{"compound": "Al₂GaP₂As", "space_group": "Imm2, orthorhombic", "method": "SevenNet-0+D3(BJ) (machine-learned potential)", "volume per atom [Å3/atom]": 21.0}
{"compound": "TaMoRuCo₄Rh", "space_group": "Amm2, orthorhombic", "method": "DFT (PBEsol)", "volume per atom [Å3/atom]": 12.3}
{"compound": "Ce-Pd-Cd compound Ce₂Pd₂Cd", "space_group": "P4/mbm, tetragonal", "method": "SevenNet-0 (machine-learned potential)", "volume per atom [Å3/atom]": 23.4}
{"compound": "B3 lithium chloride", "method": "DFT (PBEsol)", "volume per atom [Å3/atom]": 20.1, "measured": "LiCl (Fm-3m): volume = 17.00 Å³/atom (diffraction)"}
{"compound": "strontium calcium oxide (SrCa₂O₃)", "space_group": "P-3m1, trigonal", "method": "DFT (PBEsol)", "volume per atom [Å3/atom]": 14.7}
{"compound": "tantalum niobium carbide (TaNb₂C₂)", "space_group": "R-3m, rhombohedral", "method": "DFT (PBEsol)", "volume per atom [Å3/atom]": 12.6}
{"compound": "Ba-Pd-Cu-Ga compound BaPdCuGa", "space_group": "R3m, rhombohedral", "method": "MACE-MPA-0 (machine-learned potential)", "volume per atom [Å3/atom]": 24.1}
{"compound": "Rh-Ni compound RhNi₄", "space_group": "I4/m, tetragonal", "method": "MACE-MPA-0 (machine-learned potential)", "volume per atom [Å3/atom]": 11.7}
{"compound": "barium bismuth oxide (Ba₅Bi₂O₂)", "space_group": "C2/m, monoclinic", "method": "hybrid DFT (HSE06)", "volume per atom [Å3/atom]": 35.0}
{"compound": "Zr-Nb-Ir compound ZrNbIr₁₀", "space_group": "C2/m, monoclinic", "method": "DFT (r2SCAN)", "volume per atom [Å3/atom]": 14.9}
{"compound": "BaMnIn3", "space_group": "Pm-3m", "method": "r²SCAN+rVV10", "volume per atom [Å3/atom]": 27.3}
{"compound": "PdPtPTe3", "space_group": "C2/m", "method": "MACE-MPA-0 (machine-learned potential)", "volume per atom [Å3/atom]": 24.4}
{"compound": "titanium selenide (Ti₃Se₂)", "space_group": "I4/mmm, tetragonal", "method": "DFT (LDA)", "volume per atom [Å3/atom]": 17.7}
{"compound": "ordered Zr₁.₅Ti₀.₅Ta₃Si₄", "space_group": "P1, triclinic", "method": "DFT (r2SCAN)", "volume per atom [Å3/atom]": 16.3}
{"compound": "HfPtNiZn", "space_group": "I-4m2", "method": "DFT (PBEsol)", "volume per atom [Å3/atom]": 14.6}
{"compound": "SbAs₅S₃Se₆", "space_group": "Cm, monoclinic", "method": "rev-vdW-DF2", "volume per atom [Å3/atom]": 23.0}